Simulation summary

coesite (O2Si), -2% biaxial strain parallel to (100); SevenNet-0 (machine-learned potential); volume: 11.5 Å³ per atom; vs experimental value: unstrained O2Si (C2/c): volume = 12.71 Å³/atom (diffraction)
CoMgPb (space group No. 129); PET-OMat-S (machine-learned potential); volume: 19.6 Å³ per atom